Simulation summary

## wurtzite-structure AlN containing 33.3 at.% calcium and 16.7 at.% vanadium relative to total cations, zero external stress, random alloy modelled by one Al24Ca16V8N48 SQS
HSE06 results
remark: not checked against measurements
cell length a: 3.341 angstrom
lattice constant c: 5.358 angstrom

## wurtzite Ga0.75Sc0.25N with Al on 50% of the cation sites, stress-free, one quasi-random Al24Sc12Ga12N48 cell
HSE06 results
remark: not checked against measurements
cell length a: 3.238 angstrom
lattice constant c: 5.067 angstrom

## AlN (wurtzite), Dy content 33.3% of cation sites, zero external stress, random alloy modelled by one Al32Dy16N48 SQS
HSE06 results
remark: not checked against measurements
cell length a: 3.349 angstrom
lattice constant c: 5.192 angstrom

## rutile-structured TiO2 with 2 aluminum substituted for titanium and 1 missing oxygen atom per 16 formula units, lowest arrangement found, (100) film at -2% biaxial strain, space group Cm, the ideal rutile cell's axes
r2SCAN+rVV10 results
remark: not checked against measurements; the rutile cell can't hold a distortion that may lower it
a-axis length: 4.680 angstrom
unit cell parameter b: 4.477 angstrom
lattice parameter c: 2.882 angstrom
volume per formula unit: 30.19 Å3
maximum deviation of the cell angles from 90°: 1.1 °

## layered hexagonal (held flat) AlN with Mg on 8.33% of the cation sites and Si on 8.33% of the cation sites, stress-free, one quasi-random Al40Mg4Si4N48 cell
r2SCAN results
remark: not checked against measurements
cell length a: 3.301 angstrom
lattice constant c: 4.137 angstrom

## rock salt Ga0.75Sc0.25N with Y on 2.08% of the cation sites, stress-free, one quasi-random Ga35Sc12YN48 cell
PBEsol results
remark: not checked against measurements
cell length a: 4.309 angstrom

## polar orthorhombic (Pca21) Hf0.5Zr0.5O2 with Sm on 18.8% of the cation sites and compensating vacancies on 4.69% of the O sites, zero external stress, random alloy modelled by one Hf13Zr13Sm6O61 SQS
PBEsol results
remark: not checked against measurements; the polar phase is strongly distorted; a more distorted form of the stress-free polar phase is lower
cell length a: 5.255 angstrom
b-axis lattice parameter: 5.143 angstrom
lattice constant c: 5.154 angstrom

## LiPdGa2 [Fm-3m]
PBEsol results
cell length a: 6.082 angstrom
lab value: a = 6.055 Å (diffraction)

## rutile-phase TiO2 doped substitutionally with 1 Be in place of Ti and interstitially with 2 H per 8 formula units, minimum-energy configuration among those examined, no residual stress, sp. gr. P1, rutile parent-cell axes (a ≤ b)
PBEsol results
remark: not checked against measurements; the rutile cell is partly reconstructed
a-axis length: 4.591 angstrom
unit cell parameter b: 4.709 angstrom
lattice parameter c: 2.923 angstrom
volume per formula unit: 31.60 Å3
maximum deviation of the cell angles from 90°: 0.6 °

## rock-salt AlN co-doped with 12.5 at.% Mg and 12.5 at.% Zr (cation basis), zero external stress, random alloy modelled by one Al36Mg6Zr6N48 SQS
r2SCAN results
remark: not checked against measurements
cell length a: 4.172 angstrom

## zinc blende AlN with O on 12.5% of the anion sites and compensating vacancies on 4.17% of the cation sites, stress-free, Al46N42O6 cell
r2SCAN+rVV10 results
remark: not checked against measurements
cell length a: 4.357 angstrom

## rutile-type TiO2–SnO2 superlattice with (001) interfaces, space group P-421m, 2 cation layers alternating with 2, stress-free, rutile prototype axes with b ≥ a
r2SCAN+rVV10 results
remark: not checked against measurements
a-axis length: 4.660 angstrom
unit cell parameter b: 4.660 angstrom
lattice parameter c: 3.093 angstrom
volume per formula unit: 33.57 Å3